Calculated properties

With DFT-LDA, we obtain for Li3Cu [Pmm2] a density of states within about 0.2 eV of the Fermi level of 0.398 states/eV per atom, a mean Fermi velocity of 6.891 10⁵ m/s, a Drude plasma energy (mean over directions) of 6.406 eV and a resistivity times mean free path, ρλ (mean over directions) of 9.529 10⁻¹⁶ Ω m².
With PET-OMat-S (machine-learned potential), we obtain for LaTi2Co2 [Fmmm] a highest zone-centre vibration of the computed cell of 291.9 cm⁻¹.
With mBEEF, we obtain for WC-type tungsten mononitride (shear strain of +0.75% between the [0001] and [1-100] directions) a density of states within about 0.2 eV of the Fermi level of 0.477 states/eV per atom, a mean Fermi velocity of 7.553 10⁵ m/s, an energy relative to the unstrained cell of 0.279 meV/atom and a shear stress of 0.932 GPa.
Calculations on MoFe2GaN [P4/mmm] with SevenNet-l3i5 (machine-learned potential) yield a shear modulus (Hill average) of 74.96 GPa, a Young's modulus (Hill average) of 204.9 GPa, an elastic constant C11 of 368.6 GPa, an elastic constant C12 of 235.7 GPa, an elastic constant C13 of 182.1 GPa and an elastic constant C33 of 375.5 GPa.
With DFT-LDA, we obtain for Ir2Al3 [I4/mmm] a density of states within about 0.2 eV of the Fermi level of 0.554 states/eV per atom.
With r²SCAN, we obtain for BaSr2O3 [Cmcm] an electron effective mass of 0.75 m_e.
With r²SCAN, we obtain for Ba3Ga2WO9 [P-3m1] (remark: doubtful) an electron effective mass of 1.62 m_e.
With GFN1-xTB (tight binding), we obtain for titania-II [Pbcn] a calculated smallest direct gap of 2.036 eV. As measured, TiO2 (anatase, I41/amd) has a smallest direct gap of 3.5 eV.
Calculations on CaAsN [P2_1/m] with SCAN+rVV10 yield a volume of 18.2 Å³/atom.
With AM05, we obtain for Mn2Co3Tl [Cmmm] (same cell size and shape as Mn2Co3Al) a density of states within about 0.2 eV of the Fermi level of 0.625 states/eV per atom, a spin polarisation near the Fermi level of 58.53 % and a largest spin moment on one atom of 2.715 μB.
Calculations on InGaPSb [Pmm2] with GGA-PBEsol yield a volume of 26.8 Å³/atom.
Calculations on TiAuZn4 [P6/mmm] (same cell size and shape as ZrAuZn4) with PBEsol+DMFT yield a calculated band gap of 0.00 eV.
Calculations on BaPt5 [P6/mmm] with AM05 yield a density of states within about 0.4 eV of the Fermi level of 0.719 states/eV per atom.
With r2SCAN+rVV10, we obtain for PbTe2 [I4/mcm] (shear strain of +2.25% between the [110] and [001] directions) a density of states within about 0.2 eV of the Fermi level of 0.061 states/eV per atom.
Calculations on Fr2Au6SeS3 [Cm] with HSE yield a calculated band gap of 2.54 eV.
Calculations on Hf2OSe [P6_3/mmc] with BLYP yield a calculated band gap of 0.00 eV.
With rev-vdW-DF2, we obtain for ZnGeS2 [P3m1] (same cell size and shape as ZnGeSe2) (remark: without LO-TO splitting) a highest zone-center phonon of 282 cm-1.
Calculations on CaCd2Al2Se6 [P1] with r²SCAN yield an electron effective mass of 0.25 m_e.
Calculations on MgSnN2 (magnesium tin nitride) [Cm] with r²SCAN (remark: without LO-TO splitting) yield a highest zone-center phonon of 675 cm-1.
With optB88-vdW, we obtain for Ca3AsIBr2 [P4/mmm] a volume of 30.9 Å³/atom.
Calculations on zinc-blende GaSb [F-43m] with DFT-LDA yield a volume of 27.6 Å³/atom.
Calculations on elpasolite CABB (pressure: 6 GPa) with HSE yield a calculated smallest direct gap of 3.213 eV. Experimentally, Cs2AgBiBr6 (Fm-3m) has a smallest direct gap of 2.5 eV (film, optical absorption).
Calculations on Mg2Sn2P3As [C2] ((001)-plane biaxial strain: +2.25%) with HSE (remark: without LO-TO splitting) yield a highest zone-center phonon of 348 cm-1.
Calculations on Zr2AlN [R-3m] with SevenNet-0 (machine-learned potential) yield a volume of 16.7 Å³/atom.
With HSE, we obtain for ordered Hg0.2Zn0.8Te [I-4m2] (pressure: 2 GPa) a calculated smallest direct gap of 1.707 eV.
Calculations on HfSeTe [P3m1] ((0001)-plane biaxial strain: +1%) with HSE06+D3(BJ) yield a calculated band gap of 0.19 eV.
Calculations on YGaAl3N5 [Imm2] with r2SCAN+D3(BJ) yield a calculated band gap of 2.51 eV.
With HSE12, we obtain for HfNi6Al [P-6m2] a volume of 11.8 Å³/atom.
Calculations on ZnN6 [C2] (+1% axial strain in the [100] direction) with GGA-PBEsol yield a static dielectric constant of 5.1.
With r²SCAN, we obtain for RuGa2 [Fddd] (pressure: 6 GPa) a longest distance from Ru to its first shell of neighbours of 2.707 Å and a change in volume of -3.077 %.
With r²SCAN, we obtain for VFeSb [F-43m] (+1% uniaxial strain along [001]) an energy relative to the unstrained cell of 1.238 meV/atom and a uniaxial stress, positive in tension of 2.513 GPa.
Calculations on Cs2Ba2AsSb [P4mm] with PET-OMAD-S (machine-learned potential) yield a bulk modulus of 13 GPa.